A15 Zr3Au, -1% biaxial strain in the (110) plane / r²SCAN / average volume per atom 20.7 Å^3/atom [measured: unstrained Zr3Au (Pm-3n): volume = 20.64 Å³/atom (diffraction)]
orthorhombic Cu2SnS2Se (Cmc21, orthorhombic) / PBEsol+U / average volume per atom 20.6 Å^3/atom
cubic DyNi2Pb (Fm-3m, cubic) / PBEsol / total magnetic moment per atom 1.25 Bohr magnetons per atom
rhombohedral KRhF6 (R-3, rhombohedral), -1% biaxial strain in the (10-10) plane / PBEsol / calculated energy band gap 0.00 eV
monoclinic ordered CdS0.2Se0.2Te0.6 (Cm, monoclinic), +4.5% biaxial strain in the (001) plane / HSE06 / average volume per atom 32.6 Å^3/atom
triclinic C22H15I2O6P (P1, triclinic) / PBEsol+D3(BJ) (remark: doubtful) / hole conductivity effective mass (directional harmonic mean) 2.361 m_e
monoclinic ordered Pb2ZnSe1.5Te1.5 (C2/m, monoclinic) / PBEsol / calculated energy band gap 0.00 eV
BiSbO2Se (Cmmm), -2.25% biaxial strain in the (001) plane / MACE-MPA-0 (machine-learned potential) / strain energy per atom 9.524 meV/atom / mean biaxial stress (tension positive) -3.855 GPa